DFT results

| Crystal | Symmetry | System | Functional | Remark | Theoretical smallest direct gap [eV] | expt. |
|---|---|---|---|---|---|---|
| (10-10) wurtzite SeZn surface | - | 13.8 Å thick film | HSE06@PBE | - | 2.646 | bulk SeZn (wurtzite, P63mc): band gap = 2.8 eV (300 K, direct) |
| (110) HP3-S2Si surface | - | 11.7 Å thick film | DFT-PBE | - | 2.470 | - |
| (010) monoclinic Al3As6Ga2In surface | #8 | 6.1 Å thick film | HSE06@PBE | - | 1.055 | - |
| (100) monoclinic InN3Sc2 surface | #12 | 6.8 Å thick film | DFT-PBE | - | 0.970 | - |
| MgTe | - | (110) slab, roughly 12 Å in thickness, outermost Te sites occupied by Se | DFT-PBEsol | - | 0.810 | - |
| (010) orthorhombic CdSe3Zn2 surface | #44 | 18.7 Å thick film | PBEsol+D3(BJ) | - | 1.477 | - |
| (100) tetragonal Al2GaP3 surface | #119 | 5.8 Å thick film | HSE06@PBE | - | 1.312 | - |
| rutile-type ZrO2 | P42/mnm | (001) surface, 4.8 Å film | HSE06@PBE | - | 4.367 | bulk ZrO2 (monoclinic, P21/c): smallest direct gap = 5.3 eV (electron energy loss spectroscopy) |
| (10-10) AlN surface | - | 10.8 Å thick film | PBE0@PBE | - | 4.751 | bulk AlN (wurtzite, P63mc): band gap = 6.2 eV (298 K) |
| In2SeS | R3m | sheet, 3 layers | PBE0@PBE | - | 2.185 | - |
| Al5GaN6 | P31m | (10-10) surface, 9.4 Å film | HSE06@PBE | - | 4.106 | - |
| (11-20) trigonal ordered Mg0.5Zn0.5Se surface | #156 | 8.2 Å thick film | DFT-PBEsol | - | 2.392 | - |
| monoclinic HfO2 | #14 | - | HSE03 | - | 5.363 | smallest direct gap = 5.61 eV (monoclinic, powder, 300 K, diffuse reflectance) |
| YNbO4 | Imm2 | (010) surface, 6.6 Å film | DFT-PBE | - | 4.059 | bulk YNbO4 (monoclinic fergusonite, C2/c): band gap = 4.56 eV (powder, 300 K, diffuse reflectance) |
| CaTe | - | (110) slab, roughly 9 Å in thickness, outermost Ca sites occupied by Zn | hybrid DFT (HSE06) | doubtful: the step to a band edge, which was taken from another method's bands, may not hold here | 0.971 | - |
| PbSnTe2 | C2/m | (010) surface, 11.5 Å film | r²SCAN+rVV10 | - | 0.311 | - |
| (10-10) trigonal F3Lu surface | #164 | 13.4 Å thick film | HSE06@PBE | - | 9.737 | - |
| (110) tetragonal ordered Sn0.25Si0.25Ge0.5 surface | #122 | 4.2 Å film with H-terminated surfaces | HSE06@PBE | - | 2.650 | - |
| (11-20) rhombohedral GeSb2Se4 surface | #166 | 7.7 Å thick film | DFT-PBEsol | - | 0.570 | - |
| SrLaGaO4 | I4mm | (100) surface, 5.8 Å film | LAK | - | 2.854 | - |
| (10-11) rhombohedral AlGaO3 surface | #148 | 8.1 Å thick film | PBE0@PBE | - | 5.382 | AlGaO3 (alloy, R-3c): band gap = 6.45 eV (film, XPS energy-loss onset) |
| rhombohedral ordered Ga0.5Al0.5As0.5Sb0.5 | #160 | - | DFT (r2SCAN) | - | 0.864 | - |
| orthorhombic PbSe | #63 | - | DFT (r2SCAN) | - | 1.133 | PbSe (rocksalt, Fm-3m): smallest direct gap = 0.29 eV (300 K) |
| monoclinic Bi4Sb2Te9 | #12 | - | hybrid DFT (HSE06) | - | 0.693 | - |
| alpha-GeS | - | - | DFT (LDA) | - | 1.032 | smallest direct gap = 1.59 eV (single crystal, 295 K, photoreflectance) |
| (010) monoclinic ordered In0.5Ga0.25Al0.25P surface | #8 | 10.0 Å thick film | DFT (LDA) | - | 1.590 | - |
| MgZnO2 | P3m1 | (11-20) surface, 9.9 Å film | WC | - | 2.091 | MgZnO2 (alloy, P63mc): band gap = 4.5 eV (film) |
| MoO3-II | - | 2D slab, 1-layer | HSE06@PBE | - | 4.152 | MoO3 (orthorhombic alpha-MoO3, Pnma): smallest direct gap = 3.2 eV (nanostructure, diffuse reflectance spectroscopy) |
| Si3GeSn2 | Imm2 | (100) surface, 8.3 Å film, hydrogen-capped | hybrid DFT (HSE06) | - | 1.418 | - |
| PbFCl-type BrCaH | - | 2D slab, 2-layer | r²SCAN+D4 | - | 4.768 | - |
| (010) orthorhombic O2Ti surface | #62 | 7.4 Å thick film | hybrid DFT (HSE06) | - | 5.008 | bulk O2Ti (anatase, I41/amd): smallest direct gap = 3.98 eV (experiment quoted from earlier work) |
| trigonal ordered Sn0.25Si0.75C | #156 | - | DFT (LDA) | - | 2.598 | - |